Calculated properties

At the DFT (r2SCAN) level, Ru$_{8}$Cu (P-3m1, #164) shows a mean atomic volume of 13.4 Å3/atom.
According to rev-vdW-DF2, MoS2 (P-62c) has a mean atomic volume of 18.7 Å3/atom. In experiments on MoS2 (R3m), the volume is 17.61 Å³/atom (diffraction).
At the DFT (r2SCAN) level, Nb$_{3}$Fe$_{3}$Si$_{2}$ (R-3m, #166) shows a mean atomic volume of 13.8 Å3/atom.
At the DFT (r2SCAN) level, Ni$_{2}$RhPt (P4/mmm, #123) shows a mean atomic volume of 12.8 Å3/atom.
At the DFT (r2SCAN) level, CuScTi9O20 (C2/m) shows a mean atomic volume of 11.9 Å3/atom.
According to DFT (r2SCAN), LuHf$_{2}$ON$_{3}$ (Cmcm, #63) has a mean atomic volume of 12.2 Å3/atom.
At the r2SCAN+rVV10 level, NaTi$_{5}$O$_{4}$ (R-3m, #166) shows a mean atomic volume of 11.5 Å3/atom.
At the r2SCAN+rVV10 level, Pt$_{3}$CuAg$_{5}$ (Imm2, #44) shows a mean atomic volume of 15.7 Å3/atom.